DFT results

Q: What does DFT-PBEsol give for orthorhombic NiGe (Pnma, orthorhombic) ((001) biaxial strain, ε = -0.8%)?
A: The theoretical band gap Eg is 0.0 eV.

Task: estimate the DFT-PBEsol result for Mo3Fe3Sn2 (R-3m, rhombohedral).
Answer: volume 15 Å3/atom

Task: estimate the revPBE result for rock-salt LaAs ((001) biaxial strain, ε = +4.5%).
Answer: volume 33 Å3/atom
Experiment gives unstrained LaAs (Fm-3m) a volume of 29.09 Å³/atom (diffraction).

Q: What does RPBE give for In7GaP6As2 (Pm)?
A: The reciprocal of the direction-averaged inverse hole effective mass is 0.140 m_e.

Q: What does r2SCAN+rVV10 give for Al2B4N5P (P3m1)?
A: The DOS within ~0.4 eV of EF is 0.183 states/eV per atom.

Task: estimate the HSE06@PBE result for Pb2ZrSnO6 (Cm, monoclinic) ((001) biaxial strain, ε = +2.4%) (remark: doubtful: the step to a band edge, which was taken from another method's bands, may not hold here).
Answer: theoretical band gap Eg 3.7 eV

Q: What does DFT-PBE give for CuGaSSe (Cc, monoclinic) ((001) biaxial strain, ε = +0.75%) (remark: without LO-TO splitting)?
A: The highest optical phonon frequency at Γ is 313 1/cm.

Task: estimate the WC result for Pt3Zn3Ga2 (Pmm2, orthorhombic) (remark: doubtful: it includes the strain energy of another functional's geometry).
Answer: formation energy from the elements -0.4 eV per atom

Task: estimate the HSE06@PBE result for ordered LiCl0.5Br0.5 (R-3m, rhombohedral) (+2.25% [1-100]/[0001] shear strain).
Answer: theoretical Eg (direct) 6.099 eV

Task: estimate the Stillinger-Weber (force field) result for Hg10SSe8Te (Cm) (remark: without LO-TO splitting).
Answer: highest optical phonon frequency at Γ 329 1/cm

Task: estimate the MACE-MPA-0 (machine-learned potential) result for Ba2O3 (I41md).
Answer: formation energy from the elements -2.2 eV per atom

Task: estimate the DFT-r2SCAN result for Ta7WCN5 (Amm2) (remark: doubtful: it includes the strain energy of another functional's geometry).
Answer: formation energy from the elements -0.9 eV per atom

Task: estimate the HSE06@PBE result for an ultrathin sheet of ordered In0.5Ga0.5S (in the unit cell of InGaSe2).
Answer: theoretical Eg (direct) 2.131 eV

Task: estimate the DFT-PBEsol result for zinc-blende MnN (F-43m, cubic) ((110) biaxial strain, ε = +2%) (remark: without LO-TO splitting).
Answer: highest optical phonon frequency at Γ 560 1/cm

Task: estimate the DFT-PBE result for Ti2AlN (P63/mmc) (-0.8% biaxial strain in the (0001) plane).
Answer: volume 13 Å3/atom

Task: estimate the DFT-PBEsol result for hexagonal NiS.
Answer: lattice parameter a 3.406 Å, c 5.075 Å, mass per unit volume 5.912 g/cc, average nearest-neighbor distance 2.340 Å, shortest Ni–neighbor distance in the first coordination shell 2.340 Å and maximum first-shell Ni–neighbour separation r_max 2.538 Å
When it is measured, a = 3.427, c = 5.311 Å (NiAs type) and the density is 5.5 g/cm³ (NiAs type).

Q: What does PET-OMat-S (machine-learned potential) give for ordered Ta0.5Nb0.5C (P3m1, trigonal)?
A: The relative energy vs. the P-3m1 polymorph is -3.62 meV/atom.

Q: What does RPBE give for ordered HgSe0.4Te0.6 (I-4m2, tetragonal)?
A: The softest optical mode frequency at q = 0 (negative if unstable) is 20.42 1/cm.

Task: estimate the DFT-PBEsol result for SnGeSi4O12 (C2).
Answer: formation energy from the elements -2.4 eV per atom

Q: What does DFT-r2SCAN give for InB3N2P2 (P3m1, trigonal)?
A: The DOS within ~0.2 eV of EF is 0.273 states/eV per atom.

Task: estimate the HSE06@PBE result for rock-salt SrTe.
Answer: theoretical Eg (direct) 3.229 eV
In experiments on it, the smallest direct gap is 3.6 eV (optical spectroscopy).

Task: estimate the DFT-PBE result for BaSrHf2O6 (P4/mmm, tetragonal) ((001) biaxial strain, ε = -0.8%).
Answer: strain along the (001) plane normal 0.389 %

Task: estimate the DFT-PBEsol result for fcc Ir.
Answer: volume 14 Å3/atom
In experiments on Ir (Fm-3m), the volume is 14.15 Å³/atom (diffraction).

Task: estimate the GFN1-xTB (tight binding) result for Ga3AlPAs3 (R3m, rhombohedral) ((0001) biaxial strain, ε = +2%).
Answer: volume 24 Å3/atom